{"compound": "CO₂ phase III", "method": "LDA", "remark": "doubtful: it includes the strain energy of another functional's geometry", "energy of formation [eV per atom]": -1.40}
{"compound": "VOCl", "system": "2D slab, biaxial strain ε∥ = +4.8%", "method": "LDA", "work function [eV]": 5.59}
{"compound": "monoclinic VCuTe₂", "space_group": "P2₁/m", "system": "up-up-down-down spin configuration", "method": "PBEsol", "mean distance to the nearest neighbour [Å]": 2.592}
{"compound": "rhombohedral SrBi₂NbO₆", "space_group": "R3", "method": "r2SCAN", "density [g/cm³]": 7.521, "mean distance to the nearest neighbour [Å]": 2.133, "lattice constant a [Å]": 6.171, "lattice constant c [Å]": 13.95, "mean distance from the Nb site to its 6 nearest neighbours [Å]": 2.053}
{"compound": "CuPt-type CuGaS₂", "method": "SevenNet-0 (machine-learned potential)", "volume [Å³ per atom]": 19.4, "measured": "CuGaS2 (I-42d): volume 18.72 Å³/atom (diffraction)"}
{"compound": "rhombohedral Cd₄HgSe₂Te₃", "space_group": "R3m", "system": "uniaxial ε_[112̄0] = +3.6%, ε⊥ = 0", "method": "HSE06", "calculated band gap [eV]": 0.63}
{"compound": "orthorhombic InAlAsSb", "space_group": "Pmc2₁", "method": "PET-OMAD-S (machine-learned potential)", "volume [Å³ per atom]": 28.4}
{"compound": "trigonal Ca₂AsI", "space_group": "P3m1", "method": "LDA", "energy of formation [eV per atom]": -1.61}
{"compound": "wurtzite-stannite Cu₂FeSiSe₄", "method": "PBEsol", "remark": "not the ground state", "calculated band gap [eV]": 0.00}
{"compound": "rhombohedral Ag₂WBr₆", "space_group": "R3̄", "system": "+1.5% biaxial strain parallel to (0001)", "method": "r2SCAN+rVV10", "energy relative to the unstrained cell [meV/atom]": 1.731, "mean in-plane stress, positive in tension [GPa]": 0.756}
{"compound": "orthorhombic MgTiCdGa", "space_group": "Pmmm", "system": "-1.5% biaxial strain parallel to (010)", "method": "r2SCAN", "volume [Å³ per atom]": 17.4}
{"compound": "PSF3", "space_group": "Pmn21", "system": "at 8 GPa", "method": "DD-r2SCANH", "calculated smallest direct gap [eV]": 8.375}
{"compound": "rhombohedral H₄SnNCl₃", "space_group": "R3", "method": "HSE06", "volume [Å³ per atom]": 20.7}
{"compound": "trigonal Al₂Ga₂N₃As", "space_group": "P3m1", "method": "r2SCAN", "volume [Å³ per atom]": 13.4}
{"compound": "L12 Au₃Cu", "system": "-1% biaxial strain parallel to (110)", "method": "r2SCAN", "calculated band gap [eV]": 0.00, "measured": "unstrained Au3Cu (ordered L1_2, Pm-3m): band gap 0 eV (metallic, no gap)"}
{"compound": "BaFeRhO6", "space_group": "P312", "system": "at 1.5 GPa", "method": "HSE06", "remark": "doubtful", "largest spin moment on one atom [μB]": 2.712}